{"formula": "hexagonal Pb3 Y5", "sg": "P63/mcm", "xc": "BEEF-vdW, with its ensemble's spread", "formation energy [eV/atom]": -0.5, "measured": "formation enthalpy = -518.4 kJ/mol (high-temperature direct synthesis calorimetry)"}
{"formula": "orthorhombic I3 K1 O13 V2", "sg": "Ima2", "xc": "PBE0", "calculated band gap [eV]": 3.7}
{"formula": "tetragonal O1 S6 Sn2 Sr2 Zn1", "sg": "P-421m", "xc": "optB86b-vdW", "volume [Å³/atom]": 25}
{"formula": "orthorhombic Eu1 Li1 P1 Se4", "sg": "Ama2", "xc": "optB86b-vdW", "formation energy [eV/atom]": -0.9}
{"formula": "claudetite I (diarsenic trioxide)", "xc": "PET-MAD (a learned potential that was trained on r2SCAN), at its own relaxed structure and not DFT's", "volume [Å³/atom]": 16, "measured": "volume = 15.30 Å³/atom (diffraction)"}
{"formula": "1T-titanium(IV) telluride", "sg": "P-3m1", "xc": "MS2", "formation energy [eV/atom]": -0.8, "measured": "formation enthalpy = -50.9 kcal/mol, or -0.736 eV/atom"}
{"formula": "Heusler Ni2TiGa", "xc": "B3LYP", "lattice constant a [Å]": 5.904, "measured": "a = 5.88 Å (diffraction)"}
{"formula": "trigonal caesium antimony bromide", "sg": "P-3m1", "case": "geometry optimized at the r²SCAN+rVV10 level", "xc": "evGW0", "calculated band gap [eV]": 3.3, "measured": "optical gap = 2.3 eV (powder)"}